According to r2SCAN, a (10-10)-oriented film of zirconium nickel silicide (ZrNi2Si) (approximately 10 Å thick, indexed in the ordered unit cell, with Ru on the outermost Ni sites) has a DOS near E_F (about ±0.2 eV) of 0.509 states/eV per atom.
According to HSE06, a neutral Cu-site vacancy (V_Cu) (6-fold site) in intermetallic Ca3Cu7Zn2 (space group C2/m, no. 12) (relative to the pure elements, supercell of 36 atoms) (remark: doubtful: it includes the strain energy of another functional's geometry) has an E_f of 1.00 eV.
According to r2SCAN, intermetallic VW3Cr4 (space group P4/mmm, no. 123) has a unit-cell edge length a of 2.991 Å, a c of 11.90 Å, a density ρ of 12.64 g/cm^3, an average nearest-neighbor distance of 2.578 Å and a shortest interatomic distance of 2.557 Å.
At the PET-OMat-S (machine-learned potential) level, a neutral native P interstitial (P_i) in As2CsMg4P (space group P4/mmm, no. 123) (relative to the pure elements, supercell of 32 atoms) shows an E_f of 1.62 eV.
According to r2SCAN, a (100)-oriented surface of niobium nitride (Nb4N5) (space group I4/m, no. 87) (film 6.8 angstroms in thickness) has a DOS near E_F (about ±0.2 eV) of 0.282 states/eV per atom.
At the MS-PBEl level, strontium palladium antimonide (SrPd2Sb) (space group Pnma, no. 62) shows a calculated energy band gap of 0.00 eV.
According to WC, hafnium vanadium nitride (HfVN2) (space group P4/mmm, no. 123) (remark: doubtful: it includes the strain energy of another functional's geometry) has an E_mix (ref. HfN and VN, both Fm-3m) of 82.06 meV/atom.
According to PBEsol, cubic Laves phase Ir2Yb (remark: doubtful: two programs disagree under PBEsol) has a cell volume per atom of 17.4 Å3/atom. In the lab, Ir2Yb (Fd-3m) shows a volume of 17.42 Å³/atom (diffraction).
According to SevenNet-0 (machine-learned potential), GeO6ScTa (space group P42nm, no. 102) has an isotropic shear modulus μ (Hill approximation) of 95.37 GPa, an isotropic Young's modulus in the Voigt–Reuss–Hill (VRH) scheme of 245.7 GPa, an elastic constant C11 of 255.2 GPa, an elastic constant C12 of 155.6 GPa, an elastic constant C13 of 135.5 GPa and an elastic constant C33 of 402.5 GPa.
At the HSE06 level, RhPt2Ga2 (space group P-3m1) shows a calculated energy band gap of 0.00 eV.
According to r2SCAN, cobalt nickel telluride (CoNi2Te2) (space group Ibam, no. 72) has a calculated energy band gap of 0.00 eV.
According to LDA, a neutral Nb vacancy in Sr2Nb2O7 (space group C2/m) (33-atom cell, from the pure elements) (remark: doubtful: it includes the strain energy of another functional's geometry) has an E_f of 14.60 eV.